Simulation summary

[MACE-MPA-0 (machine-learned potential)] Os9O10 (space group P-1): V/N = 12 Å³ per atom
[SCAN] PbMgSe2 (space group P4/mmm, no. 123): V/N = 25 Å³ per atom
[r2SCAN] La4As2SbBi (space group P2/m, no. 10), -2.4% [100] uniaxial strain: V/N = 32 Å³ per atom
[PET-OMAD-S (machine-learned potential)] AlAg2AuSc4 (space group R-3m, no. 166): V/N = 19 Å³ per atom
[MS0] ordered Si0.5Ge0.5C (space group P3m1, no. 156), under 4 GPa: V/N = 11 Å³ per atom
[PBEsol] VCrRbCl6 (space group P-31c, no. 163), ε_biax = +0.5% in the (0001) plane: V/N = 27 Å³ per atom
[r2SCAN] RbCr5S8 (space group C2/m), +1% biaxial strain in the (001) plane: V/N = 19 Å³ per atom [measured: unstrained RbCr5S8 (C2/m): volume 18.40 Å³/atom (diffraction)]
[PBEsol] huanzalaite (WMgO4), -1% [010] uniaxial strain: V/N = 11 Å³ per atom [measured: unstrained WMgO4 (P2/c): volume 11.00 Å³/atom (diffraction)]